DFT results

| Formula | Symmetry | System | experiment | Functional | Result |
|---|---|---|---|---|---|
| cubic MnCoNiGe | F-43m, No. 216 | - | MnCoNiGe (alloy, Fm-3m): saturation moment per atom = 1.025 μB (5 K, magnetisation isotherm to 50 kOe) | r2SCAN meta-GGA | magnetic polarization J 1.44 T; spin polarization ratio at the Fermi level 36 % |
| tetragonal Ba8Ca3Nb5O24 | I4/mmm, No. 139 | - | - | r2SCAN meta-GGA | volume per atom 14.9 Å³/atom |
| triclinic CuNpF6 | P-1, No. 2 | 237Np Mössbauer spectrum | - | r2SCAN meta-GGA | Np isomer shift δ (vs. NpAl2) -5 mm/s |
| orthorhombic YSc2RhIn3Ge2 | Amm2, No. 38 | - | - | r2SCAN meta-GGA | 450 nm reflectance 53 %; 550 nm reflectance 50 %; 633 nm reflectance 49 %; 650 nm reflectance 49 % |
| monoclinic Na3NbO4 | C2/m, No. 12 | - | - | r2SCAN+SOC | Eg (r2SCAN+SOC) 4.50 eV |
| AcMgZn2In | I-4m2 | - | - | r2SCAN meta-GGA | Drude plasma energy ħΩ_p 4.55 eV; Fermi-surface rms average of vF 6.40 ×10⁵ m/s; ρ0λ product 16.3 ×10⁻¹⁶ Ω m²; smallest principal plasma frequency 4.52 eV; highest plasma frequency ωp in any direction 4.60 eV; ρ × λ (best axis) 16.1 ×10⁻¹⁶ Ω m² |
| orthorhombic C18H15Br2Sb | Fdd2, No. 43 | - | - | r2SCAN+rVV10 | E_above_hull 197 meV/atom; cohesive energy of the solid 4.97 eV per atom; ρ_calc 2.03 g/cm³; formation energy with SOC 0.014 eV per atom |
| cubic Ge(SeO3)2 | Pa-3, No. 205 | - | - | r2SCAN shifted to the HSE06 gap | long-wavelength refractive index 1.87; ε∞ 3.48; index of refraction at 589 nm 1.90; Abbe number Vd 42; direct-transition absorption onset at α = 1 × 10⁴ cm⁻¹ 5.42 eV; theoretical offset of the absorption onset above the band gap 0.32 eV |
| monoclinic La4CoCu2 | C2/m, No. 12 | - | - | r2SCAN meta-GGA | site-projected magnetic moment of Co 0.16 Bohr magnetons |
| Rb2KCoH6 | Fm-3m | - | - | r2SCAN shifted to the HSE06 gap | long-wavelength refractive index 1.72; ε∞ 2.95; index of refraction at 589 nm 1.75; Abbe number Vd 35; direct-transition absorption onset at α = 1 × 10⁴ cm⁻¹ 6.00 eV; theoretical offset of the absorption onset above the band gap 1.60 eV |
| monoclinic Li3Tl2I5 | C2/m, No. 12 | - | - | r2SCAN+rVV10 | E_above_hull 9 meV/atom; cohesive energy of the solid 2.78 eV per atom; ρ_calc 5.31 g/cm³; formation energy with SOC -1.055 eV per atom |
| monoclinic C10H8CoN2S2 | C2/c, No. 15 | - | - | r2SCAN+rVV10 shifted to the HSE06 gap | direct-transition absorption onset at α = 1 × 10⁴ cm⁻¹ 3.23 eV; theoretical offset of the absorption onset above the band gap 0.02 eV; direct-transition absorption onset at α = 10 × 10⁴ cm⁻¹ 3.25 eV; direct absorption coefficient at 589 nm 0.00 per μm; ideal solar cell efficiency η (thickness L = 0.5 μm, direct absorption) 2.1 % |
| monoclinic Mg6Pt5Zn | P2/m, No. 10 | - | - | r2SCAN meta-GGA | 11 component of the elastic stiffness tensor in Voigt notation 206 GPa; 12 component of the elastic stiffness tensor in Voigt notation 87.8 GPa; 13 component of the elastic stiffness tensor in Voigt notation 51.2 GPa; 22 component of the elastic stiffness tensor in Voigt notation 199 GPa; 23 component of the elastic stiffness tensor in Voigt notation 79.4 GPa; 33 component of the elastic stiffness tensor in Voigt notation 201 GPa |
| tetragonal Ce5Tl3 | I4/mcm, No. 140 | - | - | r2SCAN meta-GGA | mean Bader effective charge QB of Ce 1.03 e; mean Bader effective charge QB of Tl -1.72 e |
| monoclinic ZnBeTe2 | Cm, No. 8 | - | - | r2SCAN+rVV10 | shortest Be–Te bond length 2.43 Å; shortest Zn–Te bond length 2.61 Å |
| HfCo5 | P6/mmm | - | - | r2SCAN meta-GGA | magnetic polarization J 1.14 T; spin polarization ratio at the Fermi level -61 % |